First-principles data

RPBE run on wurtzite AlAs (space group P63mc) finished: elastic Debye temperature = 377.6 K [measured: AlAs (F-43m): Debye temperature 416 K (single crystal)]
DFT-PBE run on Ge1 Si1 Ta1 Ti1 (space group #47) finished: formation energy = -0.3 eV/atom
PBE+D3 run on Au3In2Sn (space group C2/m) finished: density of states within about 0.2 eV of the Fermi level = 0.295 states/eV per atom
DFT (r2SCAN) run on Cd5 Pb1 S6 (space group #8) finished: volume = 27 Å³/atom
MACE-MPA-0 (machine-learned potential) run on As1 Ca4 Cs1 O3 (space group #187) finished: shear modulus (Hill average) = 15.10 GPa, Young's modulus (Hill average) = 39.66 GPa, elastic constant C11 = 84.87 GPa, elastic constant C12 = 50.85 GPa, elastic constant C13 = 14.85 GPa, elastic constant C33 = 35.86 GPa
DFT-PBEsol run on ordered Zr₀.₅Ti₀.₅Si₂ (space group #38), at 12 GPa finished: density of states within about 0.2 eV of the Fermi level = 0.217 states/eV per atom
rev-vdW-DF2 run on rhombohedral MnBi₂Se₄ finished: largest spin moment on one atom = 4.240 μB [measured: MnBi2Se4 (C2/m): ordered moment 3.45 μB (single crystal, for Mn, 4.2 K, single-crystal neutron diffraction)]
revPBE run on La1 N2 Y1 (space group #187), at 5 GPa finished: volume = 19 Å³/atom
DFT-PBEsol run on TaNbCo6 (space group P4/mmm), +0.8% biaxial strain in the (001) plane finished: volume = 12 Å³/atom
DFT-PBEsol run on Se5 Te1 (space group #5), +0.5% biaxial strain in the (010) plane finished: energy relative to the unstrained cell = 0.250 meV/atom, mean in-plane stress, positive in tension = 0.367 GPa
DFT-PBE run on GeSiO4 (space group Cmmm), +1.5% shear strain between [001] and [010] finished: energy relative to the unstrained cell = 0.924 meV/atom, shear stress = 2.223 GPa
revPBE run on Ge2 Nb1 Si2 Ti1 (space group #5), +1.6% biaxial strain in the (100) plane, other dimensions held finished: density of states within about 0.2 eV of the Fermi level = 0.317 states/eV per atom
DFT-PBE run on Co3 Fe7 Ni1 Pd3 (space group #99), +3.6% biaxial strain in the (001) plane finished: largest spin moment on one atom = 3.067 μB, energy relative to the unstrained cell = 10.62 meV/atom, mean in-plane stress, positive in tension = 2.913 GPa
DFT (r2SCAN) run on Ge1 O8 Si2 Ti1 (space group #71), +2% biaxial strain in the (100) plane finished: hole mass (harmonic mean over directions) = 1.643 m_e, energy relative to the unstrained cell = 9.125 meV/atom, mean in-plane stress, positive in tension = 8.398 GPa
DFT-PBEsol run on In1 P1 Pt5 (space group #123), +1.5% biaxial strain in the (001) plane finished: lattice constant a = 4.010 Å, lattice constant c = 6.882 Å, density = 16.83 g/cm³, mean distance to the nearest neighbour = 2.560 Å, shortest distance from In to its first shell of neighbours = 2.835 Å, longest distance from In to its first shell of neighbours = 2.855 Å [measured: unstrained In1 P1 Pt5 (tetragonal 1-5-1 layered structure, P4/mmm): a = 3.947, c = 6.974 Å (300 K, synchrotron powder XRD)]
PET-OMat-S (machine-learned potential) run on Hf2 O8 Si1 Ti1 (space group #35), +1% biaxial strain in the (100) plane finished: volume = 11 Å³/atom
MACE-MPA-0 (machine-learned potential) run on Al3 N7 Sc3 Y1 (space group #107) (remark: without LO-TO splitting) finished: highest zone-center phonon = 786 cm-1
rev-vdW-DF2 run on Sc2Ge2Te5 (space group P3m1), P3m1 order with 14% unlike pairs finished: density of states within about 0.4 eV of the Fermi level = 0.214 states/eV per atom, energy relative to the P-3m1 order = -9.722 meV/atom
DFT-PBEsol run on Ag2HgSiTe4 (space group I-42m) finished: elastic constant C44 = 21.50 GPa, Poisson's ratio (Hill average) = 0.362, longitudinal speed of sound in a polycrystal = 3.242 km/s, transverse speed of sound in a polycrystal = 1.506 km/s, elastic Debye temperature = 161.4 K
DFT-PBEsol run on Pb1 Sn1 Te2 (space group #123), +1.5% uniaxial strain along [100] finished: energy relative to the unstrained cell = 1.151 meV/atom, uniaxial stress, positive in tension = 0.771 GPa
DFT-PBEsol run on IrCu2Sn (space group R3m), at 2.5 GPa finished: density of states within about 0.2 eV of the Fermi level = 0.266 states/eV per atom
DFT (r2SCAN) run on rock-salt sodium iodide, at 0.5 GPa finished: lattice constant a = 6.389 Å, density = 3.817 g/cm³, mean distance to the nearest neighbour = 3.195 Å, shortest distance from I to its first shell of neighbours = 3.195 Å, longest distance from I to its first shell of neighbours = 3.195 Å, change in volume = -2.615 % [measured: NaI (Fm-3m) at ambient pressure: density 3.67 g/cm³; NaI (fcc, Fm-3m) at ambient pressure: a = 6.47 Å (298 K)]
SevenNet-l3i5 (machine-learned potential) run on hexagonal niobium diboride, -1% uniaxial strain along [0001] finished: lowest optical phonon at the zone centre (negative if imaginary) = 354.8 cm⁻¹
DFT-PBE run on H1 I1 Na1 Rb1 (space group #99) finished: lattice constant a = 4.342 Å, lattice constant c = 7.457 Å, density = 2.792 g/cm³, mean distance to the nearest neighbour = 2.685 Å, shortest distance from H to its first shell of neighbours = 2.197 Å, longest distance from H to its first shell of neighbours = 2.197 Å